With r2SCAN meta-GGA, we obtain for RbUPuO6 (space group C2/m) a heat of formation of -2.99 eV atom⁻¹.
Calculations on C17H11NO4 (space group P-1) with r²SCAN+rVV10 yield a heat of formation of -0.22 eV atom⁻¹.
Calculations on Ag3LaCl6 (space group R-3, #148) with r²SCAN+rVV10 yield a heat of formation of -1.47 eV atom⁻¹.
Calculations on AgRb4I5 (space group I4, #79) with r²SCAN+rVV10 yield a heat of formation of -1.38 eV atom⁻¹.
Calculations on RuFeNb2As2 (space group Pm, #6) with r2SCAN meta-GGA yield a heat of formation of -0.51 eV atom⁻¹.
With r2SCAN meta-GGA, we obtain for Sn5Pt (space group I4/mcm, #140) a heat of formation of -0.05 eV atom⁻¹.
With r²SCAN+U, we obtain for V4MnCuO12 (space group C2, #5) a heat of formation of -2.15 eV atom⁻¹.
Calculations on W14TiHf (space group Cmmm, #65) with r2SCAN meta-GGA yield a heat of formation of -0.01 eV atom⁻¹.
With r2SCAN meta-GGA, we obtain for SrLu2F8 (space group C2/m) a heat of formation of -4.36 eV atom⁻¹.
With r2SCAN meta-GGA, we obtain for AlZn3Ag4 (space group I4/mmm, #139) a heat of formation of -0.02 eV atom⁻¹.
With r²SCAN+U, we obtain for TiCrMnO6 (space group P42nm, #102) a heat of formation of -2.37 eV atom⁻¹.
Calculations on BaPt4B (space group Pnma) with r2SCAN meta-GGA yield a heat of formation of -0.66 eV atom⁻¹.
Calculations on TaRuSi (space group Pnma) with r2SCAN meta-GGA yield a heat of formation of -0.71 eV atom⁻¹.
Calculations on AlCa3N3 (space group Cmce, #64) with r2SCAN meta-GGA yield a heat of formation of -1.16 eV atom⁻¹.
With r2SCAN meta-GGA, we obtain for Ir5MnMg2B2 (space group P4/mbm, #127) a heat of formation of -0.53 eV atom⁻¹.
With r2SCAN meta-GGA, we obtain for InRh2Gd (space group P4/mmm, #123) a heat of formation of -0.76 eV atom⁻¹.
With r²SCAN+rVV10, we obtain for RbUTaS6 (space group P312) a heat of formation of -1.26 eV atom⁻¹.
Calculations on Sc2Si3 (space group Fdd2) with r2SCAN meta-GGA yield a heat of formation of -0.61 eV atom⁻¹.
With r2SCAN meta-GGA, we obtain for TaFeCoSn (space group F-43m) a heat of formation of -0.07 eV atom⁻¹.
Calculations on YAgLiCl5 (space group C2/c, #15) with r²SCAN+rVV10 yield a heat of formation of -2.01 eV atom⁻¹.
With r2SCAN meta-GGA, we obtain for In2PdLi3O6 (space group C2/m, #12) a heat of formation of -1.63 eV atom⁻¹.
Calculations on Zr3La2Ge4 (space group P21/c, #14) with r2SCAN meta-GGA yield a heat of formation of -0.94 eV atom⁻¹.
Calculations on MnNaKS3 (space group Cmcm, #63) with r²SCAN+rVV10 yield a heat of formation of -1.04 eV atom⁻¹.
With r2SCAN meta-GGA, we obtain for B33 HfNi (space group Cmcm) a heat of formation of -0.50 eV atom⁻¹. Measurements on it find a formation enthalpy of -96.7 kJ/mol (by direct synthesis calorimetry).
With r2SCAN meta-GGA, we obtain for CuCo2La5 (space group I4/mcm, #140) a heat of formation of 0.01 eV atom⁻¹.
Calculations on Ba8PdGa2 (space group C2/m) with r2SCAN meta-GGA yield a heat of formation of -0.27 eV atom⁻¹.
With r²SCAN+rVV10, we obtain for RhLa4Te2Se (space group P2/m, #10) a heat of formation of -1.65 eV atom⁻¹.
Calculations on K3B3O4(OH)4·2H2O (space group Cmc21, #36) with r2SCAN meta-GGA yield a heat of formation of -1.79 eV atom⁻¹.
Calculations on MnMgNaBr5 (space group C2/c, #15) with r²SCAN+U+rVV10 yield a heat of formation of -1.48 eV atom⁻¹.
With r2SCAN meta-GGA, we obtain for ZrCuKSe3 (space group Cmcm, #63) a heat of formation of -1.33 eV atom⁻¹.
With r2SCAN meta-GGA, we obtain for SnIrRhHf (space group I-4m2, #119) a heat of formation of -0.78 eV atom⁻¹.
With r2SCAN meta-GGA, we obtain for AlZn5Ag6 (space group Cmmm, #65) a heat of formation of -0.03 eV atom⁻¹.